Simulation summary

formula	space group	system	method	remark	result	expt.
Ba₂PtNiO₆	Fm3̄m	-	PBEsol	-	calculated band gap 0.00 eV	-
BiNO₂F₆	Cmmm	-	HSE06+D3	-	calculated smallest direct gap 5.312 eV	-
ZnTl₃AsSe₄	P1	at the lattice parameters of ZnIn₃AsSe₄	HSE06	-	mean distance to the nearest neighbour 2.544 Å; mean distance from the Tl site to its 4 nearest neighbours 2.665 Å	-
TiNb₂Pt₄Al	R3̄m	-	MS2	doubtful: it includes the strain energy of another functional's geometry	formation energy -0.65 eV/atom	-
AuCu3-type lanthanum tristannide	-	-	PBEsol	-	volume 26.5 Å³/atom	volume = 27.17 Å³/atom (diffraction)
CsHg₂TlTe₄	I222	-	PET-OMat-S (machine-learned potential)	without LO-TO splitting	highest zone-center phonon 187 cm-1	-
CaLa2Ag6	P6/mmm	-	PET-OMat-S (machine-learned potential)	without LO-TO splitting	highest zone-center phonon 155 cm-1	-
ReMoSe₄	Cmmm	-	LDA	-	density of states within about 0.2 eV of the Fermi level 0.715 states/eV per atom	-
Rh₂Pd₃	R3̄m	P = 8 GPa	r2SCAN	-	lattice constant a 2.710 Å; lattice constant c 33.03 Å; density 12.45 g/cm³; mean distance to the nearest neighbour 2.667 Å; shortest distance from Rh to its first shell of neighbours 2.611 Å; longest distance from Rh to its first shell of neighbours 2.710 Å	-
VNi₂Ge	P2₁/m	-	PBEsol	-	density of states within about 0.2 eV of the Fermi level 0.796 states/eV per atom	-
C₁₈H₁₂N₂Se₂	C2	-	rVV10	-	calculated smallest direct gap 2.636 eV	-
WCo₄Pt	F4̄3m	-	r2SCAN	-	calculated band gap 0.00 eV	-
Hf₃VCo₄	P4/mmm	-	r2SCAN	doubtful	orbital moment of the most magnetic element 0.059 μB	-
TaCo₃	P6₃/mmc	-	PBEsol	-	elastic constant C33 519.8 GPa; elastic constant C44 126.6 GPa; Poisson's ratio (Hill average) 0.285; longitudinal speed of sound in a polycrystal 5.986 km/s; transverse speed of sound in a polycrystal 3.280 km/s; elastic Debye temperature 481.6 K	-
ThCr₂Ge₂	I4/mmm	P = 5 GPa	r2SCAN	-	magnetic moment 0.00 μB/atom	-
ErFeC₂	Amm2	-	PBEsol	doubtful	magnetic moment 0.71 μB/atom	-